First-principles data

According to PET-MAD-S 1.6 (machine-learned potential), triclinic InGa₂Al₃As₂P₄ (space group P1) has a volume of 22.0 Å³ per atom.
At the PET-OMat-S (machine-learned potential) level, L12 PdCo₃ shows a volume of 12.1 Å³ per atom.
According to SevenNet-l3i5 (machine-learned potential), C54 TiSi₂ has a volume of 14.2 Å³ per atom. In experiments on TiSi2 (Fddd), the volume is 14.14 Å³/atom (diffraction).
At the PET-OMat-S (machine-learned potential) level, wurtzite AlSb (space group P6₃mc) (under biaxial strain of +1% in the (10-10) plane) shows a volume of 30.7 Å³ per atom. Experiment gives unstrained AlSb (F-43m) a volume of 28.86 Å³/atom (diffraction).
According to rigid-ion Morse (force field), tetragonal BaSrTi₂O₆ (space group I4mm) (remark: doubtful) has a volume of 12.5 Å³ per atom.
According to GGA-PBEsol, orthorhombic ScCoH₂ (space group Pmmm) has a volume of 9.0 Å³ per atom.
At the PET-MAD-S 1.6 (machine-learned potential) level, Ta3Zr2C5 (space group I4/mmm) shows a volume of 11.9 Å³ per atom.
At the LAK level, NiAs-type AlAs shows a volume of 18.3 Å³ per atom. As measured, AlAs (F-43m) has a volume of 22.67 Å³/atom (diffraction).
At the GGA-PBEsol level, hcp Nb shows a volume of 18.0 Å³ per atom. Experiment gives Nb (Im-3m) a volume of 18.07 Å³/atom (diffraction).
According to PET-OMAD-S (machine-learned potential), orthorhombic TiGeO₄ (space group Cmmm) (under biaxial strain of -0.5% in the (010) plane) has a volume of 9.8 Å³ per atom.
At the r²SCAN level, chalcopyrite CuInTe₂ shows a volume of 30.3 Å³ per atom. Measurements on it find a volume of 29.33 Å³/atom (diffraction).
At the DFT-LDA level, Ba2F2ClI (space group P4mm) (+0.5% uniaxial strain along [110]) shows a volume of 24.5 Å³ per atom.
At the PBE+D3(BJ) level, W3MoSe8 (space group Cmcm) shows a volume of 19.8 Å³ per atom.
According to MACE-MPA-0 (machine-learned potential), fluorite IrO₂ (space group Fm-3m) has a volume of 10.0 Å³ per atom. As measured, IrO2 (P42/mnm) has a volume of 10.68 Å³/atom (diffraction).
According to GGA-PBEsol, cubic double perovskite Sr₂NiWO₆ has a volume of 12.1 Å³ per atom. Experiment gives Sr2NiWO6 (I4/m) a volume of 12.22 Å³/atom (diffraction).
According to SevenNet-l3i5 (machine-learned potential), Ba2SrTi3O9 (space group Cmmm) (-0.8% uniaxial strain along [100]) has a volume of 12.8 Å³ per atom.
According to AM05, LaCuOS (space group P4/nmm) has a volume of 16.3 Å³ per atom. In the lab, it shows a volume of 17.00 Å³/atom (diffraction).
According to GFN1-xTB (tight binding), face-centered cubic Ti (-0.8% [110] uniaxial strain) has a volume of 18.2 Å³ per atom. As measured, unstrained Ti (P63/mmc) has a volume of 17.66 Å³/atom (diffraction).
At the GGA-PBE level, rhombohedral BaTiO₂ (space group R3m) shows a volume of 18.4 Å³ per atom.
At the GGA-PBEsol level, tetragonal LiAgF₂ (space group P4/mmm) shows a volume of 13.0 Å³ per atom.
According to PET-OMat-S (machine-learned potential), Rb4ZrSe4 (space group P-43m) (+2% biaxial strain in the (110) plane) has a volume of 40.4 Å³ per atom.
According to GGA-PBEsol, monoclinic Pt₃PdSi₄ (space group Pm) (-1.5% [100] uniaxial strain) has a volume of 14.7 Å³ per atom.
At the PET-MAD-S 1.6 (machine-learned potential) level, KCoNiIn9 (space group P-6m2) (-1.2% biaxial strain in the (10-10) plane) shows a volume of 23.1 Å³ per atom.
At the GFN1-xTB (tight binding) level, hexagonal SiGe (space group P6₃mc) (under biaxial strain of -1.5% in the (0001) plane) shows a volume of 22.6 Å³ per atom.
At the DFT-LDA level, trigonal CaZnSSe (space group P3m1) shows a volume of 25.0 Å³ per atom.
According to GGA-PBE, orthorhombic InGaTe₂ (space group I222) (under biaxial strain of +2% in the (100) plane) has a volume of 31.9 Å³ per atom.
At the PET-OMAD-S (machine-learned potential) level, trigonal GaAlSb₂ (space group P3m1) shows a volume of 28.8 Å³ per atom.
According to r²SCAN, rhombohedral Tl₂ClI (space group R-3m) has a volume of 38.0 Å³ per atom.
According to SevenNet-l3i5 (machine-learned potential), tetragonal Hf₂MnCo (space group P4/mmm) (P4/mmm ordering, 67% unlike pairs) has a volume of 15.8 Å³ per atom.
At the GGA-PBEsol level, trigonal NbWMoC₃ (space group P3m1) shows a volume of 10.5 Å³ per atom.
According to TPSS, orthorhombic BiSbO₄ (space group Cmmm) (+2.4% [010] uniaxial strain) has a volume of 14.8 Å³ per atom. Experimentally, unstrained BiSbO4 (C2/c) has a volume of 12.86 Å³/atom (293 K, diffraction).
At the GGA-PBE level, Pd (space group Fm-3m) shows a volume of 15.3 Å³ per atom. In the lab, Pd (Fm-3m) shows a volume of 14.71 Å³/atom (diffraction).